Computed values

When germanium dioxide [C2/m] (+1% uniaxial deformation along [001]) is calculated with DD-RSH-CAM+SOC, the computed band-gap energy is 9.4 eV. Measurements on unstrained GeO2 (rutile, P42/mnm) find a band gap of 4.68 eV.
When Hf2Zr2SSe7 [P3m1] is calculated with rev-vdW-DF2, the computed band-gap energy is 0.2 eV.
We ran rev-vdW-DF2 on VW3Se8 (vanadium tungsten selenide) [Imm2] and found that its computed band-gap energy is 0.0 eV.
We ran HSE06 on scrutinyite-type tin dioxide (-4.5% (100) biaxial strain) and found that its computed band-gap energy is 3.3 eV. When SnO2 (Pbcn) is measured, the band gap is 3.74 eV (film, optical transmission).